Crystal & Space group & System & Method & Remark & Result & experimental value \\
\hline
Al2AuPd3Mg4 & C2 & - & WC & - & calculated band gap 0.0 eV & - \\
SnZn2SiSbP3 & P1 & - & PET-MAD-S 1.6 (machine-learned potential) & - & shear sound speed (polycrystalline) 2.961 km s⁻¹; Debye characteristic temperature from elastic data 346.1 K & - \\
Zn2MgSe3 & P-4m2 & - & PET-OMAD-S (machine-learned potential) & - & frequency of the lowest Γ-point optical mode (negative values denote imaginary frequencies) 40.03 cm-1; directionally averaged lattice thermal conductivity κ_L at 300 K 10.57 W m⁻¹ K⁻¹; lattice thermal conductivity perpendicular to the c axis at 300 K 11.66 W m⁻¹ K⁻¹; κ_L along the c axis at 300 K 8.392 W m⁻¹ K⁻¹; mean κ_lat of the monoisotopic crystal at T = 300 K 11.00 W m⁻¹ K⁻¹ & Zn2MgSe3 (alloy, P63mc): thermal conductivity 2.287 W/(m K) (295 K, photopyroelectric calorimetry) \\
Ag8Re & I4/mmm & with the lattice vectors of RePt8 & HSEsol & - & density of electronic states g(E) within roughly 0.2 eV on either side of the Fermi level 0.336 states/eV per atom; spin polarisation in the vicinity of the Fermi level -37.95 %; max. atomic spin moment m_s 2.489 Bohr magnetons & - \\
In4BP3Sb2 & Cm & - & HSEsol & - & calculated band gap 0.6 eV & - \\
KRb3O2 & P-4m2 & - & SCAN & - & formation energy from the elements -1.1 eV/atom & - \\
GeSi4C5 & I-4 & - & r2SCAN & - & volume per atom 11 A^3/atom & - \\
Y2BaO4 & Fd-3m & - & r2SCAN & - & harmonic mean of the directional hole effective masses 1.432 m_0 & - \\
SrMg3Cu2 & P6/mmm & - & PBEsol & - & formation energy from the elements 0.0 eV/atom & - \\
AlFeLa2O6 & I4/m & (001) plane strained biaxially by -1.5% & r2SCAN & not the ground state; without LO-TO splitting & highest optical phonon frequency at Γ 755 cm-1 & - \\
HfZrCr3Mo & R3m & - & PBEsol+DMFT & - & long-time d-shell moment in the paramagnet (maximum over sites) 0.216 Bohr magnetons; largest instantaneous d-shell moment m_inst 2.082 Bohr magnetons; ratio of the quasiparticle effective mass to the band mass 1.237 & - \\
HfIn2Sn & I-4m2 & - & OFR2 & - & calculated band gap 0.0 eV & - \\
V8WMo & P-1 & - & r2SCAN & - & volume per atom 14 A^3/atom & - \\
NaBiZr2O6 & R3 & - & r2SCAN+D3(BJ)-ATM & - & formation energy from the elements -2.8 eV/atom & - \\
AlK2F5 & P4/mmm & - & LDA & - & calculated E_g (direct) 6.824 eV & - \\
Al2InScN4 & C2/m & - & PET-OMat-S (machine-learned potential) & - & polycrystalline shear modulus in the Voigt-Reuss-Hill approximation 132.1 GPa; E_VRH 324.6 GPa; ν_VRH 0.228; longitudinal sound velocity v_l (polycrystalline) 8.314 km s⁻¹; shear sound speed (polycrystalline) 4.933 km s⁻¹; Debye characteristic temperature from elastic data 747.2 K & - \\
ScTaO4 & I41md & on the lattice of GaTaO4 & MN12-SX & - & calculated band gap 5.2 eV & - \\
ZnHfCd & I4mm & - & HSE06 & without LO-TO splitting & highest optical phonon frequency at Γ 170 cm-1 & - \\
MgSr2BaO & P4/mmm & - & PBEsol & - & formation energy from the elements -1.1 eV/atom & - \\
AgS & C2/m & - & PBEsol & - & volume per atom 19 A^3/atom & - \\
Pb2AcAgSe4 & I4/mmm & with the lattice vectors of NaAcPb2Se4 & PBEsol & - & calculated band gap 0.5 eV & - \\
Ir2SbAsSe2 & P21 & -2.25% uniaxial strain along [001], other dimensions held & r2SCAN0 & - & calculated band gap 2.6 eV & - \\
In3NiCo2 & C2/m & - & LDA & - & calculated band gap 0.0 eV & - \\
Ag2ZnSiSSe3 & Cm & -2.4% biaxial strain in the (100) plane, other dimensions held & HLE17 & - & calculated E_g (direct) 1.604 eV & - \\
MoLaRa2O6 & Fm-3m & - & HSE06 & - & volume per atom 16 A^3/atom & - \\
CdCu4Sc & F-43m & - & PET-OMAD-S (machine-learned potential) & - & B_0 118 GPa & - \\
Cs3K2AgSb2 & R-3m & -1.5% biaxial strain in the (0001) plane & PBEsol & - & E_strain 2.326 meV/atom; average in-plane stress (tensile positive) -0.640 GPa & - \\
AlIn3Sb4 & Pm & - & BEEF-vdW & - & volume per atom 36 A^3/atom & - \\
CdGa4P4Se & R3m & - & mBEEF & - & harmonic mean of the directional hole effective masses 0.272 m_0 & - \\
Zn2Pd4TiTa & Cmmm & - & LDA & - & total magnetic moment per atom 0.0 Bohr magnetons per atom & - \\
ZnMg2O3 & P-6m2 & (0001) plane strained biaxially by +2% & HSE06 & - & calculated E_g (direct) 4.168 eV & - \\
CoW3 & Pm-3n & with the lattice vectors of V3Co & r2SCAN & - & nearest-neighbor distance averaged over all atoms 2.376 Å; mean bond length between the W site and its 14 nearest neighbours 2.682 Å & - \\